First-principles data

Crystal; Space group; System; Functional; Remark; Result; experimental value
LaPrZn6Si4; P6/mmm; +1.2% biaxial strain in the (0001) plane; GGA-PBEsol; -; "spin polarization near the Fermi level 48.51 %; maximum site-projected spin moment 2.104 μ_B; mean in-plane stress σ∥ (positive = tensile) 1.346 GPa"; -
3C-carborundum; F-43m; -; optB86b-vdW; -; theoretical minimum direct energy gap 4.567 eV; smallest direct gap = 6.0 eV (3C, 298 K)
K3NaS2O8; P-3m1; -1.2% biaxial strain in the (10-10) plane; optB88-vdW; doubtful; reciprocal of the direction-averaged inverse hole effective mass 5.284 m0; -
klockmannite CuSe; P63/mmc; -; LDA; doubtful: it includes the strain energy of another functional's geometry; ΔHf -0.1 eV atom⁻¹; formation enthalpy = -39.5 kJ/mol (α, 298.15 K, direct synthesis calorimetry)
In2NiSn; P3m1; at 2 GPa; GGA-PBE; -; mean density of states in a window of roughly ±0.2 eV centred on EF 0.522 states/eV per atom; -
TaNb3O8; Cmmm; +1% uniaxial strain along [001]; GGA-PBE; -; mean density of states in a window of roughly ±0.4 eV centred on EF 0.478 states/eV per atom; -
SnGeBi2Te5; P1; ordering with P1 symmetry, 56% of pairs unlike; PET-OMAD-S (machine-learned potential); -; mean atomic volume 32 Å3/atom; -
ZrTiI8 (zirconium titanium iodide); C2; -; SevenNet-l3i5+D3(BJ) (machine-learned potential); -; mean atomic volume 37 Å3/atom; -
Mg2CdZnSe4 (magnesium cadmium zinc selenide); Pm; +1% uniaxial deformation along [100]; r2SCAN+D3(BJ); -; theoretical Eg 2.1 eV; -
Mn3AgN; P-4m2; -1.5% biaxial strain in the (001) plane; MACE-MPA-0 (machine-learned potential); doubtful; mean atomic volume 12 Å3/atom; unstrained Mn3AgN (Pm-3m): volume = 12.99 Å³/atom (diffraction)
WMo3Te8 (tungsten molybdenum telluride); Pmm2; -1.6% isotropic strain within the (010) plane; HSE06@PBE; -; theoretical minimum direct energy gap 1.190 eV; -
thallium arsenic selenide; R3m; -; PET-OMat-S (machine-learned potential); -; mean atomic volume 31 Å3/atom; volume = 28.50 Å³/atom (diffraction)